Calculated properties

I3NbTe (P2/c, No. 13), sheet, 1 layer thick | DFT-LDA | calculated band-gap energy: 0.6 eV
TaCoCuAl (F-43m) | HISS+SOC | calculated band-gap energy: 0.4 eV
PdPt3Se8 (R-3m, No. 166) | TM | calculated band-gap energy: 0.0 eV
CaRb2Se4Sn2 (C2/m, No. 12), (010)-oriented surface, 8.3 Å thick film | HSE12s | calculated band-gap energy: 1.7 eV
Ag2InSr2 (P4/mbm, No. 127), (100)-oriented surface, 8.1 Å thick film | HSE06 hybrid DFT | calculated band-gap energy: 0.0 eV
Al4Rh3 (C2/m, No. 12) | r2SCAN meta-GGA | calculated band-gap energy: 0.0 eV
Cr2Mn3V4 (P-3m1, No. 164) | HSEsol | calculated band-gap energy: 0.0 eV
Hf3Te8Ti (R-3m, No. 166), sheet, 2 ML | rev-vdW-DF2 | calculated band-gap energy: 0.0 eV
Ge2I8K3Rb (Amm2, No. 38) | HSE06 hybrid DFT | calculated band-gap energy: 1.4 eV
AuInSr (Pnma, No. 62), (100)-oriented surface, 7.7 Å thick film | HSE06 hybrid DFT | calculated band-gap energy: 0.0 eV
Ag2GeS3 (Cc, No. 9), (010)-oriented surface, 18.1 Å thick film | HSEsol | calculated band-gap energy: 1.8 eV; vs observed: Ag2GeS3 (Cmc21): optical gap 2.04 eV (extrapolated as for an indirect gap, at an unstated temperature, by diffuse reflectance, on a polycrystalline sample)
Ge3Se3SnTe (R3m, No. 160), (11-20)-oriented surface, 8.1 Å thick film | HISS+SOC | calculated band-gap energy: 1.3 eV
CLaO (C2/m, No. 12), (010)-oriented surface, 7.9 Å thick film | HSE06@PBE | calculated band-gap energy: 4.5 eV
C4KO4Rb3 (Amm2, No. 38) | r2SCAN meta-GGA | calculated band-gap energy: 2.8 eV
Pt2STe3 (C2/m, No. 12), sheet, 2 ML | HSE06+D3(BJ) | calculated band-gap energy: 0.2 eV
NTi (Pm-3m, No. 221) | vdW-DF-C09 | calculated band-gap energy: 0.0 eV; vs observed: NTi (rock-salt (B1), Fm-3m): band gap 0 eV (a metal, no gap)